PBEsol gives Hf1 In4 V2 [I4/mmm] a DOS within ~0.4 eV of EF of 0.651 states/eV per atom. r2SCAN gives Ag1 B1 Cu1 Ga1 O4 [I-4] a ΔEf of -1.47 eV/atom. PET-OMat-S (machine-learned potential) gives Ag1 Ti1 [P-3m1] ((4,4) superlattice) an average volume per atom of 17.6 Å³/atom. In the lab, Ag1 Ti1 (P4/mmm) shows a volume of 17.17 Å³/atom (diffraction). PBEsol predicts that Ni2 Pd1 Sn4 [R-3m] has a DOS within ~0.2 eV of EF of 0.345 states/eV per atom, an arithmetic mean of the Voigt and Reuss shear moduli of 49.18 GPa, a VRH Young's modulus of 128.9 GPa, an elastic stiffness constant C11 of 167.6 GPa, an elastic stiffness constant C12 of 94.41 GPa and an elastic stiffness constant C13 of 75.43 GPa.